calcium gallium sulfide [I4/m, no. 87] was studied in PET-MAD-S 1.6 (machine-learned potential) (remark: without LO-TO splitting), where its ω_max(Γ) equals 396 cm⁻¹.
PtPd2Au [P4/mmm] was studied in rMS-RPBEl, where its ΔH_f equals -0.05 eV/atom.
Within r2SCAN, BaGe3O4 [P-62c, no. 190] (+2.4% (10-10) biaxial strain) is found to have a mean atomic volume of 17.4 Å³/atom.
Within LDA, SbS [P-3m1] (+1% biaxial strain in the (0001) plane, other dimensions held) is found to have an E_strained − E_unstrained of 1.967 meV atom⁻¹ and an average in-plane stress (σ_xx + σ_yy)/2 (tensile > 0) of 1.334 GPa.
the nickel platinum fluoride NiPtF6 [P312, no. 149] was studied in r²SCAN-L (remark: doubtful), where its hole effective mass (harmonic mean over directions) equals 2.634 m₀.
RuCoAl2 intermetallic [P4/mmm, no. 123] was studied in LDA+SOC, where its average DOS within approximately ±0.2 eV of the Fermi level equals 0.679 states/eV per atom.
Within HSE06+D3, C4H8N2O2Se [P-1, no. 2] is found to have a mean atomic volume of 9.9 Å³/atom.
the barium copper chromium fluoride BaCuCrF6 [C2, no. 5] was studied in HSE06, where its maximum spin magnetic moment on a single atom equals 2.871 Bohr magnetons and its optical transition energy (median) equals 12.77 eV.
Within SevenNet-0 (machine-learned potential), Nb3Au5 intermetallic [P4/mmm, no. 123] is found to have a ΔH_f of -0.14 eV/atom.
Within PET-OMat-S (machine-learned potential), cubic perovskite potassium niobium oxide is found to have a mean atomic volume of 13.3 Å³/atom. When KNbO3 (P4mm) is measured, the volume is 12.98 Å³/atom (diffraction).
Co2Pd3Ni3 intermetallic [Pm, no. 6] was studied in r2SCAN, where its lattice parameter a equals 5.178 Å, its unit cell dimension b equals 3.713 Å, its unit-cell parameter c equals 5.695 Å, its crystallographic density D_x equals 10.26 g/cc, its average nearest-neighbor distance ⟨d_NN⟩ equals 2.512 Å and its angle β between the conventional lattice vectors a and c equals 115.0 deg.
the indium aluminum antimonide InAlSb2 [P-4m2, no. 115] (P = 2 GPa) was studied in MACE-MPA-0 (machine-learned potential), where its mean atomic volume equals 31.5 Å³/atom.
Within r²SCAN-L, NbMo2CrN2 [P4mm] (+2% biaxial strain in the (001) plane) is found to have an average DOS within approximately ±0.2 eV of the Fermi level of 0.418 states/eV per atom, a spin polarization near the Fermi level of 13.26 % and a maximum spin magnetic moment on a single atom of 2.367 Bohr magnetons.
SiSn [P63mc, no. 186] was studied in r2SCAN (remark: without LO-TO splitting), where its ω_max(Γ) equals 349 cm⁻¹.
C12H10Cl2ZnN2O4 [P-1] was studied in rVV10, where its B_0 equals 22 GPa.
Ba3CaRh2O8 [P-3m1] was studied in MACE-MPA-0 (machine-learned potential), where its ΔH_f equals -1.88 eV/atom.
Within PBEsol, Mo2RhAl intermetallic [P4/mmm, no. 123] (remark: without LO-TO splitting) is found to have an ω_max(Γ) of 365 cm⁻¹.
Within r2SCAN, Ti5Rh intermetallic [C2/m, no. 12] ([001]–[010] shear strain: +3.38%) is found to have an average nearest-neighbor distance ⟨d_NN⟩ of 2.643 Å, a shortest Rh–neighbor distance in the first coordination shell of 2.574 Å and a longest Rh–neighbour distance in the first coordination sphere of 3.338 Å.
Within B3LYP, the tungsten molybdenum oxide W3MoO12 [I4mm, no. 107] (P = 12 GPa) is found to have a calculated band gap of 1.89 eV.
anatase (titania) (-2% (001) biaxial strain) was studied in GFN1-xTB (tight binding), where its E_strained − E_unstrained equals 5.622 meV atom⁻¹ and its average in-plane stress (σ_xx + σ_yy)/2 (tensile > 0) equals -4.383 GPa.
Within PBEsol, Ba2CuInO3S [P4/nmm, no. 129] ([110]–[001] shear strain: +1.5%) is found to have an optical transition energy (median) of 5.873 eV and a tangential stress of 0.663 GPa.
GeSi5 [P-3m1] (+2% uniaxial strain along [0001], other dimensions held) was studied in LDA, where its calculated smallest direct gap equals 0.984 eV.
TiNi2Al intermetallic [Fm-3m, no. 225] (+1.6% (001) biaxial strain, out-of-plane dimension fixed) was studied in LAK, where its average DOS within approximately ±0.2 eV of the Fermi level equals 0.848 states/eV per atom, its mean Fermi velocity ⟨v_F⟩ equals 3.010 10⁵ m/s, its E_strained − E_unstrained equals 7.763 meV atom⁻¹ and its average in-plane stress (σ_xx + σ_yy)/2 (tensile > 0) equals 5.413 GPa.
Within HSE06, Ba2Zn2In intermetallic [C2/c, no. 15] is found to have an average DOS within approximately ±0.2 eV of the Fermi level of 0.577 states/eV per atom.
Co3Au3Sn2 intermetallic [Pm, no. 6] (uniaxial strain ∥ [010]: +1%) was studied in HSE06, where its calculated band gap equals 0.00 eV.
Sr2AgO2I [R-3m, no. 166] was studied in PBEsol, where its B_0 equals 50 GPa.
Pd6IrPt intermetallic [P4/mmm, no. 123] was studied in r2SCAN, where its calculated band gap equals 0.00 eV.
Within r2SCAN, the strontium tantalum oxide SrTaO2 [C2/m, no. 12] (at the lattice parameters of CaTaO2) is found to have an average DOS within approximately ±0.2 eV of the Fermi level of 0.354 states/eV per atom.
Cd3Be5S4Se4 [P3m1, no. 156] (P = 4 GPa) was studied in PBEsol, where its CBM effective mass equals 0.21 m₀.
Within TASK, Zr5TaRu8Ga2 intermetallic [P2/m, no. 10] (+2.4% (100) biaxial strain) is found to have an average DOS within approximately ±0.4 eV of the Fermi level of 0.275 states/eV per atom.
Within PBEsol, the zinc copper oxide ZnCu2O3 [Cmmm, no. 65] is found to have a mean atomic volume of 10.2 Å³/atom.
Mn2Mo2Cr3Ru intermetallic [Pmmm, no. 47] (P = 6 GPa) was studied in PBEsol (remark: doubtful), where its magnetic moment per atom equals 0.32 μB/atom.